intermetallic MgRh2Ir (Imm2, orthorhombic) was studied in r²SCAN, where its formation energy from the elements equals -0.27 eV per atom.

Within HSE06, Ga3SiCN3 (Pm, monoclinic) is found to have a formation energy from the elements of -0.52 eV per atom.

Within r2SCANh, Mg8Hg3SnS12 (P1) is found to have a formation energy from the elements of -1.17 eV per atom.

bismuth nickel indium oxide (BiNi2InO6) (R3, rhombohedral) was studied in r²SCAN, where its formation energy from the elements equals -1.27 eV per atom.

Fe32Ge16Si16N (Immm, orthorhombic) (non-spin-polarized) was studied in r²SCAN, where its formation energy from the elements equals 0.08 eV per atom.

intermetallic TiCo (Pm-3m, cubic) was studied in PBEsol, where its formation energy from the elements equals -0.40 eV per atom. Experiment gives TiCo (Pm-3m) a formation enthalpy of -82.6 kJ/mol (298 K, direct synthesis calorimetry).

Within r²SCAN, niobium cobalt boride (NbCoB3) (Cmcm, orthorhombic) (non-spin-polarized) is found to have a formation energy from the elements of -0.57 eV per atom.

Within r2SCAN+rVV10, CdAg2SiSe4 (I-42m, tetragonal) is found to have a formation energy from the elements of -0.41 eV per atom.

Within r2SCAN+rVV10, intermetallic Ba3IrIn (P21/c, monoclinic) is found to have a formation energy from the elements of -0.32 eV per atom.

intermetallic CaMg2Pt3 (P6/mmm, hexagonal) was studied in r²SCAN, where its formation energy from the elements equals -0.81 eV per atom.

Within PBEsol, intermetallic La2Zn5Al (Amm2, orthorhombic) is found to have a formation energy from the elements of -0.36 eV per atom.

yttrium zinc titanium fluoride (YZn8Ti7F48) (R-3, rhombohedral) was studied in r2SCAN0, where its formation energy from the elements equals -3.36 eV per atom.

Within r2SCAN+rVV10, KNa5P2 (Immm) is found to have a formation energy from the elements of -0.40 eV per atom.

Within r²SCAN, samarium scandium silicide (SmScSi) (I4/mmm, tetragonal) is found to have a formation energy from the elements of -0.72 eV per atom.

NbCs2SeBr5 (I4mm, tetragonal) was studied in r2SCAN+rVV10, where its formation energy from the elements equals -1.51 eV per atom.

Cs2AsCl5 (I4mm) was studied in r2SCAN+rVV10, where its formation energy from the elements equals -1.66 eV per atom.

Within r²SCAN, Ga7TiB8F32 (P1, triclinic) is found to have a formation energy from the elements of -2.64 eV per atom.

Within r2SCAN+rVV10, tantalum vanadium selenide (TaV3Se8) (P-6m2, hexagonal) is found to have a formation energy from the elements of -0.87 eV per atom.

Within r2SCAN+U, manganese vanadium oxide (Mn5V4O12) (C2/c, monoclinic) is found to have a formation energy from the elements of -2.29 eV per atom.

HfTaB2 (Amm2) was studied in r2SCAN+rVV10, where its formation energy from the elements equals -0.85 eV per atom.

Within r²SCAN, potassium calcium arsenide (KCaAs) (P4/nmm, tetragonal) is found to have a formation energy from the elements of -1.04 eV per atom.

Al3AgAs2Se2 (P-4m2, tetragonal) was studied in r2SCAN+rVV10, where its formation energy from the elements equals -0.64 eV per atom.

rubidium tin fluoride (RbSnF3) (R-3, rhombohedral) was studied in rev-vdW-DF2, where its formation energy from the elements equals -2.60 eV per atom.

potassium indium telluride (KInTe2) (I-42d, tetragonal) was studied in r2SCAN+rVV10, where its formation energy from the elements equals -0.81 eV per atom.

Within r²SCAN, gallium titanium oxide (Ga2Ti2O7) (P21/c, monoclinic) is found to have a formation energy from the elements of -2.67 eV per atom.

Within HSEsol, Al5Dy3O12 garnet is found to have a formation energy from the elements of -3.52 eV per atom.

tantalum tungsten nitride (TaWN) (P4/nmm, tetragonal) was studied in r²SCAN, where its formation energy from the elements equals -0.83 eV per atom.

Nb8CaSr15O24N8 (Cm, monoclinic) was studied in r²SCAN, where its formation energy from the elements equals -2.70 eV per atom.

scandium zirconium molybdenum oxide (Sc15ZrMo8O48) (P1, triclinic) was studied in r²SCAN, where its formation energy from the elements equals -3.06 eV per atom.

Within r²SCAN, MnTi7O8(SO4)8 (P1) is found to have a formation energy from the elements of -2.14 eV per atom.

Within r²SCAN, Mg4TeSe2S (P-4m2, tetragonal) is found to have a formation energy from the elements of -1.39 eV per atom.

Within r²SCAN, praseodymium manganese cobalt germanide (PrMnCoGe2) (I-4m2, tetragonal) is found to have a formation energy from the elements of -0.57 eV per atom.